{"formula": "SrGa4O7 (strontium gallium oxide)", "sg": "C2/c", "case": "gallium-site zinc (site 1 of 2), substitution level 1/8", "xc": "PBE0", "calculated widest band gap in the vicinity of the Fermi level [eV]": 2.633, "calculated E_gap (HOMO-LUMO) [eV]": 1.463, "total spin magnetic moment of the cell [μ_B]": 1, "largest atomic spin magnetic moment [μ_B]": 0.657}
{"formula": "Ba3SSe2", "sg": "C2/c", "case": "sulfur-site antimony, substitution level 1/6", "xc": "revPBE0", "remark": "doubtful", "calculated widest band gap in the vicinity of the Fermi level [eV]": 1.515}
{"formula": "ThIn2PbTe4 (thorium indium lead telluride)", "sg": "P2/m", "case": "tellurium-site iodine (next to 3 In, 2 Pb and 1 Th), substitution level 1/16", "xc": "TM", "calculated widest band gap in the vicinity of the Fermi level [eV]": 0.516, "calculated E_gap (HOMO-LUMO) [eV]": 0.000}
{"formula": "AlBN2", "sg": "R3m", "xc": "GW (G0W0@r2SCAN)", "calculated widest band gap in the vicinity of the Fermi level [eV]": 4.566, "calculated E_gap (HOMO-LUMO) [eV]": 4.566}
{"formula": "Si8C7Ge", "sg": "Amm2", "case": "neutral germanium on the silicon site (site 1 of 4), simulation box of 32 atoms", "xc": "HSE", "calculated widest band gap in the vicinity of the Fermi level [eV]": 0.706, "calculated E_gap (HOMO-LUMO) [eV]": 0.706}
{"formula": "In3Ga2P4As", "sg": "Cm", "xc": "BEEF-vdW", "calculated widest band gap in the vicinity of the Fermi level [eV]": 0.676, "calculated E_gap (HOMO-LUMO) [eV]": 0.676}
{"formula": "Rb2Cd2OSe2", "sg": "C2/m", "case": "neutral O vacancy, 28-atom cell", "xc": "HSE", "calculated widest band gap in the vicinity of the Fermi level [eV]": 2.397, "calculated E_gap (HOMO-LUMO) [eV]": 2.397}
{"formula": "BeP2", "sg": "C2/c", "case": "Te substituting for P (site 1 of 5), 1 in 16", "xc": "HSE", "calculated widest band gap in the vicinity of the Fermi level [eV]": 1.268, "calculated E_gap (HOMO-LUMO) [eV]": 0.000}
{"formula": "open-framework Si (Si24)", "experiment": "band gap = 1.29 eV (powder, optical absorption edge)", "xc": "HSE", "calculated widest band gap in the vicinity of the Fermi level [eV]": 1.048, "calculated E_gap (HOMO-LUMO) [eV]": 1.048}
{"formula": "Bi2O2Te", "sg": "I4/mmm", "case": "tellurium-site germanium, substitution level 1/5", "xc": "sX-LDA", "calculated widest band gap in the vicinity of the Fermi level [eV]": 0.226, "calculated E_gap (HOMO-LUMO) [eV]": 0.226}
{"formula": "Ga2Al2P3Sb", "sg": "Pm", "case": "gallium-site boron (next to 3 P and 1 Sb), substitution level 1/8", "xc": "PBE0", "calculated widest band gap in the vicinity of the Fermi level [eV]": 1.639, "calculated E_gap (HOMO-LUMO) [eV]": 1.639}
{"formula": "MgZn6O7 (magnesium zinc oxide)", "sg": "Imm2", "case": "neutral oxygen-site vacancy (site 2 of 4), simulation box of 28 atoms", "xc": "PBE0", "calculated widest band gap in the vicinity of the Fermi level [eV]": 2.792, "calculated E_gap (HOMO-LUMO) [eV]": 2.792}
{"formula": "Be2Hg2STe3", "sg": "Pmm2", "case": "neutral sulfur on the tellurium site (next to 2 Be), simulation box of 32 atoms", "xc": "HSE", "calculated widest band gap in the vicinity of the Fermi level [eV]": 0.897, "calculated E_gap (HOMO-LUMO) [eV]": 0.897}
{"formula": "MgZn5S5Se", "sg": "Pm", "case": "neutral sulfur-site vacancy (site 2 of 5), simulation box of 24 atoms", "xc": "HISS", "calculated widest band gap in the vicinity of the Fermi level [eV]": 2.363, "calculated E_gap (HOMO-LUMO) [eV]": 2.363}
{"formula": "SnS2 (tin sulfide)", "sg": "Fd-3m", "case": "tin-site gold, with 12.5% gold", "experiment": "undoped SnS2 (CdI2 type, P-3m1): band gap = 2.21 eV (indirect, optical absorption)", "xc": "GGA-PBEsol", "calculated widest band gap in the vicinity of the Fermi level [eV]": 0.450, "calculated E_gap (HOMO-LUMO) [eV]": 0.000}
{"formula": "Ca4OCl6", "sg": "P6_3mc", "case": "oxygen-site fluorine, substitution level 1/4", "xc": "HSE", "calculated widest band gap in the vicinity of the Fermi level [eV]": 6.556, "calculated E_gap (HOMO-LUMO) [eV]": 0.000}
{"formula": "Ga3Al3P5Sb", "sg": "Cm", "case": "neutral interstitial aluminum, simulation box of 36 atoms", "xc": "MS0", "calculated widest band gap in the vicinity of the Fermi level [eV]": 1.082, "calculated E_gap (HOMO-LUMO) [eV]": 0.000}
{"formula": "B3Si", "sg": "Imma", "case": "silicon-site bismuth (site 1 of 2), substitution level 1/16", "experiment": "undoped B3Si (Imma): band gap = 2.0 eV (diffuse reflectance)", "xc": "HSE", "calculated widest band gap in the vicinity of the Fermi level [eV]": 1.748, "calculated E_gap (HOMO-LUMO) [eV]": 0.000}
{"formula": "Na3Ba3AsSb2", "sg": "P-62m", "case": "neutral antimony-site vacancy, simulation box of 27 atoms", "xc": "HSE", "calculated widest band gap in the vicinity of the Fermi level [eV]": 0.626, "calculated E_gap (HOMO-LUMO) [eV]": 0.000}
{"formula": "Ag2CdSnS4 (silver cadmium tin sulfide)", "sg": "Pmn2_1", "case": "tin-site tantalum, substitution level 1/4", "xc": "HSE", "calculated widest band gap in the vicinity of the Fermi level [eV]": 1.697, "calculated E_gap (HOMO-LUMO) [eV]": 0.000}
{"formula": "Sr2SnO4 (strontium tin oxide)", "sg": "P4_2/ncm", "case": "strontium-site calcium, substitution level 1/8", "experiment": "undoped Sr2SnO4 (Cmce): optical gap = 4.6 eV (roughly, at an unstated temperature, by optical absorption)", "xc": "optB86b-vdW", "calculated widest band gap in the vicinity of the Fermi level [eV]": 2.998, "calculated E_gap (HOMO-LUMO) [eV]": 2.998}
{"formula": "Ge5S2Se2Te", "sg": "Cm", "case": "neutral germanium-site vacancy (next to 1 S, 3 Se and 2 Te), simulation box of 30 atoms", "xc": "r2SCANh", "calculated widest band gap in the vicinity of the Fermi level [eV]": 0.482, "calculated E_gap (HOMO-LUMO) [eV]": 0.000}
{"formula": "LaTiNO2", "sg": "P1", "case": "oxygen-site arsenic (site 6 of 8), with 12.5% arsenic", "xc": "HISS", "remark": "doubtful", "calculated widest band gap in the vicinity of the Fermi level [eV]": 1.021}
{"formula": "In2Ga3N5 (indium gallium nitride)", "sg": "Imm2", "experiment": "In2Ga3N5 (alloy, P63mc): band gap = 2.05 eV (film, optical transmission)", "xc": "DSH", "calculated widest band gap in the vicinity of the Fermi level [eV]": 1.949, "calculated E_gap (HOMO-LUMO) [eV]": 1.949}